First-principles data

Crystal	Symmetry	Case	Method	Remark	Result	expt.
AlB2-type ScB2	-	(10-11) slab, slab thickness = 10.7 Å	DFT-LDA	-	average DOS within approximately ±0.2 eV of the Fermi level 0.354 states/eV per atom	-
MnLaSi2	Cmcm	-	GGA-PBE	-	average DOS within approximately ±0.2 eV of the Fermi level 0.398 states/eV per atom; electron spin polarization in an energy window around E_F -18.73 %; maximum site-projected spin moment 1.961 μB	ordered moment 2.07 μB (for Mn, give or take 0.19, at 2 K, by neutron diffraction, on a powder)
NaCl-type InTe	-	(001) slab, slab thickness = 12.3 Å	GGA-PBEsol	-	average DOS within approximately ±0.2 eV of the Fermi level 0.404 states/eV per atom	-
Zr2HfN3	Immm	-	r2SCAN meta-GGA	-	average DOS within approximately ±0.2 eV of the Fermi level 0.308 states/eV per atom	-
rock-salt HfN	Fm-3m	(001) surface, 6.7 Å film	GGA-PBEsol	-	average DOS within approximately ±0.2 eV of the Fermi level 0.325 states/eV per atom	-
LaSbTe	P4/nmm	-	GGA-PBEsol	doubtful	average DOS within approximately ±0.2 eV of the Fermi level 0.215 states/eV per atom	-
PbCuO2	P4mm	sheet, 2-layer slab	DFT-LDA	-	average DOS within approximately ±0.2 eV of the Fermi level 0.256 states/eV per atom	-
MgLa3	-	(111) film, ~12 Å thick	GGA-PBEsol	-	average DOS within approximately ±0.2 eV of the Fermi level 1.450 states/eV per atom	-
HfTiS2Se2	Pm	sheet, 2 layers	DFT-LDA	doubtful	average DOS within approximately ±0.2 eV of the Fermi level 0.138 states/eV per atom	-
IrLaSi3	I4mm	(100) slab, slab thickness = 4.3 Å	GGA-PBEsol	-	average DOS within approximately ±0.2 eV of the Fermi level 0.645 states/eV per atom	-
Al2CuRu	P4/mmm	-	GGA-PBE	-	average DOS within approximately ±0.2 eV of the Fermi level 0.310 states/eV per atom; mean Fermi speed 6.467 10⁵ m/s	-
PdSe2	Pa-3	(001) slab, slab thickness = 6.2 Å	GGA-PBE	-	average DOS within approximately ±0.2 eV of the Fermi level 0.245 states/eV per atom	-
SrAg2Sn2	I4/mmm	(100) surface, 4.6 Å film	DFT-LDA	doubtful	average DOS within approximately ±0.2 eV of the Fermi level 0.718 states/eV per atom	-
orthorhombic NiMo2B2	-	(010) slab, slab thickness = 6.7 Å	r2SCAN meta-GGA	-	average DOS within approximately ±0.2 eV of the Fermi level 0.410 states/eV per atom	-
Ni7RuSi4	C2/m	(100) slab, slab thickness = 5.1 Å	GGA-PBEsol	-	average DOS within approximately ±0.2 eV of the Fermi level 0.947 states/eV per atom	-
face-centered cubic Co	-	(001) slab, slab thickness = 3.5 Å	revPBE	-	average DOS within approximately ±0.2 eV of the Fermi level 1.146 states/eV per atom; electron spin polarization in an energy window around E_F -73.00 %; maximum site-projected spin moment 1.806 μB	-
SnZrS2Se2	Pm	-	r2SCAN+rVV10	-	average DOS within approximately ±0.2 eV of the Fermi level 0.105 states/eV per atom	-
PtNiSi	I-4m2	-	GGA-PBEsol	-	average DOS within approximately ±0.2 eV of the Fermi level 0.515 states/eV per atom; mean Fermi speed 5.541 10⁵ m/s	-
ReWSe4	P-1	sheet, 2-layer slab	PBE+D3(BJ)	doubtful: the cells may differ in a second way, such as a distortion that only some of them made, so their differences needn't come from the stated change	average DOS within approximately ±0.2 eV of the Fermi level 0.202 states/eV per atom	-
PtNiGeSi	P21/m	(010) surface, 3.6 Å film	GGA-PBEsol	doubtful	average DOS within approximately ±0.2 eV of the Fermi level 0.367 states/eV per atom	-
TiMo	Cmmm	(010) surface, 7.0 Å film	GGA-PBE	-	average DOS within approximately ±0.2 eV of the Fermi level 1.286 states/eV per atom	-
NiCoFe2	P4/mmm	(110) slab, slab thickness = 4.1 Å	GGA-PBEsol	doubtful: the cells may differ in a second way, such as a distortion that only some of them made, so their differences needn't come from the stated change	average DOS within approximately ±0.2 eV of the Fermi level 0.792 states/eV per atom; electron spin polarization in an energy window around E_F -60.18 %; maximum site-projected spin moment 2.878 μB	-
tetragonal LaC2	I4/mmm	-	PBE+D3	-	average DOS within approximately ±0.2 eV of the Fermi level 0.350 states/eV per atom; mean Fermi speed 7.093 10⁵ m/s	-
Th3Na	Pm-3m	(111) slab, slab thickness = 8.6 Å	GGA-PBEsol	-	average DOS within approximately ±0.2 eV of the Fermi level 1.873 states/eV per atom	-
SnPdNiAu	P3m1	(11-20) slab, slab thickness = 4.0 Å	r2SCAN meta-GGA	doubtful	average DOS within approximately ±0.2 eV of the Fermi level 0.620 states/eV per atom	-
Al5Ni2CoRh2	C2/m	(100) slab, slab thickness = 5.9 Å	GGA-PBEsol	-	average DOS within approximately ±0.2 eV of the Fermi level 0.306 states/eV per atom	-
face-centered cubic Ag	-	(001) slab, slab thickness = 12.4 Å	DFT-LDA	-	average DOS within approximately ±0.2 eV of the Fermi level 0.276 states/eV per atom	-
NbS2	P63/mmc	sheet, layer number N = 1	DFT-LDA	-	average DOS within approximately ±0.2 eV of the Fermi level 0.853 states/eV per atom	-
BiPb	Fm-3m	(001) slab, slab thickness = 6.4 Å	WC	doubtful	average DOS within approximately ±0.2 eV of the Fermi level 0.618 states/eV per atom	-
TaCr3CN3	P3m1	(11-20) slab, slab thickness = 4.1 Å	r2SCAN meta-GGA	doubtful	average DOS within approximately ±0.2 eV of the Fermi level 0.721 states/eV per atom	-
La2Rh2Cd	P4/mbm	-	r2SCAN meta-GGA	-	average DOS within approximately ±0.2 eV of the Fermi level 0.661 states/eV per atom	-
Ta3CN2	Amm2	(010) surface, 18.3 Å film	rev-vdW-DF2	-	average DOS within approximately ±0.2 eV of the Fermi level 0.338 states/eV per atom	-